Simulation summary

- SrCa2F6 (space group I4/mmm): PET-MAD-S 1.6 (machine-learned potential) Hill-averaged shear modulus G_H 40.56 GPa, VRH Young's modulus 104.3 GPa, elastic stiffness constant C11 131.1 GPa, elastic stiffness constant C12 62.62 GPa, elastic stiffness constant C13 47.37 GPa, elastic stiffness constant C33 155.3 GPa
- hcp elemental gadolinium: CHGNet 0.3.0 (machine-learned potential) mean atomic volume 33 Å³ per atom [lab value: volume = 33.05 Å³/atom (106 K, diffraction)]
- SnGe4SeTe4 (space group Cm), +1% biaxial strain in the (010) plane: HSE06@PBE calculated E_g (direct) 0.751 eV
- anatase titanium(IV) oxide (space group I41/amd): DFT-PBEsol mean atomic volume 11 Å³ per atom [lab value: volume = 12.01 Å³/atom (diffraction)]
- NbTaO4 (space group P21/c), +2.4% biaxial strain in the (100) plane: DFT-r2SCAN electronic DOS in a window of about ±0.4 eV centered on the Fermi energy 0.382 states/eV per atom, average in-plane normal stress (+ tensile, − compressive) 9.955 GPa
- wurtzite AlN (space group P63mc), +2% uniaxial strain along [0001], other dimensions held: MEAM (force field) strain energy 4.583 meV atom⁻¹, axial stress under uniaxial loading (tensile positive) 6.973 GPa
- SnGeS2 (space group P4mm): HSE06@PBE calculated E_g (direct) 0.770 eV
- MgGeN2 (magnesium germanium nitride) (space group R3m), at 5 GPa: DFT-r2SCAN calculated band gap 0.7 eV [lab value: MgGeN2 (Pna21): band gap = 4.28 eV (film, optical transmittance)]
- GaIn2Al3Se6Te3, sheet: DFT-PBEsol calculated band gap 0.6 eV
- fcc cobalt metal: DFT-PBE elastic stiffness constant C12 181.3 GPa, elastic stiffness constant C44 148.6 GPa, maximum spin magnetic moment on a single atom 1.648 μ_B, ν_H 0.301, polycrystalline longitudinal sound velocity 6.267 km s⁻¹, polycrystalline transverse sound velocity 3.346 km s⁻¹ [lab value: C12 = 160 GPa (298 K), C44 = 92 GPa (298 K), Poisson's ratio = 0.337 (β (fcc), 298 K); Co (P63/mmc): longitudinal speed of sound = 5.73 km/s (298 K), transverse speed of sound = 3000 m/s; Co (cubic close-packed (fcc), nanocrystalline, Fm-3m): ordered moment = 1.8 μB (film, 21.6 nm, for Co, 300 K, SQUID magnetometry)]
- V2CoCa2O8 (space group Cmce): PBE+U magnetization M 0.0 μB/atom
- face-centered cubic rhenium: LDA (VWN) electronic DOS in a window of about ±0.2 eV centered on the Fermi energy 0.868 states/eV per atom, mean Fermi velocity ⟨v_F⟩ 7.390 10⁵ m/s